DFT results

QSGW run on LiAl₂BiO₆ in R3, rhombohedral finished: calculated band gap = 3.9 eV
HSE06 run on MoW₂Ru₉ in P3̄m1, trigonal finished: calculated band gap = 0.0 eV
vdW-DF3-opt2 run on ordered Ta₀.₅Nb₀.₅V₂ in F4̄3m, cubic finished: calculated band gap = 0.0 eV
PBEsol run on W₂Cr₃Fe in Amm2, orthorhombic finished: calculated band gap = 0.0 eV
HSE06 run on BeZnGe₂Sb₃P in P1, triclinic finished: calculated band gap = 0.7 eV
HISS run on BaBi₂O₆ in P3̄1m, trigonal finished: calculated band gap = 3.6 eV [experiment: band gap 2.6 eV (powder, 295 K, diffuse reflectance)]
PBEsol+D3(BJ) run on rhombohedral double perovskite Ba₂BiSbO₆, under biaxial strain of +2% in the (0001) plane, other dimensions fixed finished: calculated band gap = 1.6 eV
HSE12s run on TaTiRu₄Rh₂ in P4/mmm, tetragonal finished: calculated band gap = 0.0 eV
HSE06 run on Ba₂CuNiO₄ in C2/m, monoclinic finished: calculated band gap = 3.0 eV
revM11 run on InPO4 in I41/amd finished: calculated band gap = 11.2 eV [experiment: InPO4 (orthorhombic, Cmcm): band gap 4.5 eV]
r²SCAN run on Zn₂YSnN in P4/mmm, tetragonal finished: calculated band gap = 0.0 eV
SOGGA run on Ba2H3Br in P-3m1 finished: calculated band gap = 1.9 eV
PBEsol run on SrAg₄In in F4̄3m, cubic finished: calculated band gap = 0.0 eV
HSE03 run on Pb₃Sn₂Se₄Te in R3m, rhombohedral finished: calculated band gap = 0.3 eV
HSE06+D3(BJ) run on PtSSe in R3̄m, rhombohedral finished: calculated band gap = 0.2 eV
HSE06 run on Ca2P in I41/amd finished: calculated band gap = 0.0 eV
HSE06 run on ordered Ga₀.₅Al₀.₅Se in Pnma, orthorhombic finished: calculated band gap = 1.8 eV
HSE06 run on magnesium fluorosilicate in R3̄, rhombohedral finished: calculated band gap = 10.1 eV
WC run on Hg₂Zn₄S₃Se₃ in P3m1, trigonal finished: calculated band gap = 0.4 eV
TPSS run on SnSe2 in R-3m finished: calculated band gap = 0.4 eV [experiment: SnSe2 (P-3m1): band gap 1.03 eV (n-type)]
HSE06 run on Ge₂BiSbSe₅ in Cm, monoclinic finished: calculated band gap = 0.4 eV
r2SCAN+SOC run on Hf₄CuZnN₂ in P6̄m2, hexagonal finished: calculated band gap = 0.0 eV
HSE06 run on Cd2Zn2SSe3 in Amm2 finished: calculated band gap = 1.8 eV
HSE06 run on ordered Ga₀.₄Al₀.₆As in I4̄m2, tetragonal finished: calculated band gap = 2.0 eV